Computed values

## tetragonal FeCdMg6O8 [P4/mmm], biaxially strained by +1% in the (001) plane
PBE results
remark: doubtful
density of states within about 0.4 eV of the Fermi energy: 0.165 states/eV per atom
spin polarization around the Fermi energy: -90.94 %

## cubic MgLi6Cl8 [Fm-3m]
LDA results
lowest zone-center optical phonon frequency (negative if imaginary): 122.5 cm-1

## trigonal ordered Cd0.5Mg0.5S0.5Se0.5 [P3m1], pressurized to 4 GPa
r2SCAN results
a: 4.085 Å
cell length c: 6.680 Å
calculated density: 4.263 g/cm³
mean nearest-neighbour distance: 2.475 Å
average Mg-site bond length (4 nearest neighbors): 2.460 Å

## Ga3AlP3As [Cm], +3% biaxial strain in the (010) plane
GFN1-xTB (tight binding) results
energy difference ΔE with respect to the unstrained lattice: 16.40 meV per atom
mean in-plane stress σ_∥ (positive = tensile): 3.777 GPa

## tetragonal ordered Ga0.25Al0.75Sb [P-4m2], pressurized to 2 GPa
LDA results
volume per atom: 27.6 Å³/atom

## cubic W2MnSi [Fm-3m]
PBEsol results
remark: not the ground state
density of states within about 0.2 eV of the Fermi energy: 0.972 states/eV per atom
average Fermi velocity: 3.660 10⁵ m/s
spin polarization around the Fermi energy: 42.41 %
second-order elastic constant C11: 217.9 GPa
second-order elastic constant C12: 289.2 GPa
second-order elastic constant C44: 128.6 GPa

## NbWMo [P3m1], -2% biaxial strain in the (0001) plane
PBEsol results
volume per atom: 15.8 Å³/atom

## tetragonal HfGeZrTiO8 [I-4], biaxially strained by +1.6% in the (001) plane
r2SCAN results
relative change in the (001) interplanar spacing: -1.170 %

## rhombohedral PTO [R3m]
PBE results
E_form: -2.32 eV/atom
measured: PbTiO3 (tetragonal, P4mm): formation enthalpy = -1145.2 kJ/mol, or -2.3738 eV/atom (298 K)

## Ba2YNbO6 [Fm-3m], -4.5% uniaxial strain along [111]
HSE06 results
computed lowest direct bandgap: 4.207 eV
measured: unstrained Ba2YNbO6 (Fm-3m): band gap = 3.8 eV (powder, diffuse reflectance)

## hexagonal hafnium disulphide [P63mc]
optB88-vdW results
computed E_gap: 1.16 eV
measured: HfS2 (P-3m1): band gap = 1.9 eV

## rhombohedral Zr2BiNaO6 [R3], biaxially strained by +2% in the (10-10) plane
PBEsol results
lowest zone-center optical phonon frequency (negative if imaginary): 102.5 cm-1
ε_∞ (isotropic average): 5.189
directionally averaged long-wavelength refractive index: 2.278

## PtCuAl2 [P21]
PBEsol results
a: 4.729 Å
b-axis lattice constant: 4.872 Å
cell length c: 4.823 Å
calculated density: 9.345 g/cm³
mean nearest-neighbour distance: 2.527 Å
conventional unit cell angle β: 91.11 deg

## rock-salt scandium monosulfide
LDA results
density of states within about 0.2 eV of the Fermi energy: 0.494 states/eV per atom
average Fermi velocity: 7.651 10⁵ m/s
Voigt–Reuss–Hill shear modulus: 62.79 GPa
polycrystalline Young's modulus (Hill): 160.2 GPa
second-order elastic constant C11: 292.8 GPa
second-order elastic constant C12: 31.89 GPa

## monoclinic MnLiSeTe [Cm], under uniaxial strain of +3% in the [100] direction
LDA results
density of states within about 0.4 eV of the Fermi energy: 0.310 states/eV per atom
largest atomic spin magnetic moment: 3.703 Bohr magnetons

## 3R-MoSSe [R3m], under uniaxial strain of +2% in the [11-20] direction
vdW-DF2 results
energy difference ΔE with respect to the unstrained lattice: 3.669 meV per atom
uniaxial stress σ (positive in tension): 2.496 GPa

## rhombohedral ordered CdS0.5Se0.5 [R-3m]
PBE results
volume per atom: 22.0 Å³/atom

## trigonal ordered PtS0.5Se1.5 [P3m1], under uniaxial strain of -1.2% in the [11-20] direction
PBE results
remark: doubtful
density of states within about 0.2 eV of the Fermi energy: 0.206 states/eV per atom

## monoclinic ReMo4 [C2/m], biaxially strained by -0.5% in the (001) plane
PET-OMat-S (machine-learned potential) results
energy difference ΔE with respect to the unstrained lattice: 1.004 meV per atom
mean in-plane stress σ_∥ (positive = tensile): -2.069 GPa

## tetragonal Al12CuGd2 [P4/nbm]
PBE+U results
volume per atom: 19.3 Å³/atom

## monoclinic aluminium chloride [C2/m], pressurized to 2 GPa
PBE+D3(BJ) results
lowest zone-center optical phonon frequency (negative if imaginary): 122.0 cm-1
ε_∞ (isotropic average): 3.310
directionally averaged long-wavelength refractive index: 1.819
measured: AlCl3 (C2/m) at ambient pressure: refractive index = 1.56 (at 589 nm)

## orthorhombic magnesium germanium phosphide [Pna21]
HSE06@PBE results
computed lowest direct bandgap: 2.349 eV
measured: MgGeP2 (sphalerite, F-43m): band gap = 2.0 eV

## rhombohedral VHfO4 [R-3m]
WC results
net magnetic moment μ: 0.17 Bohr magnetons per atom

## KSbO2 [R-3m]
r2SCAN results
volume per atom: 16.6 Å³/atom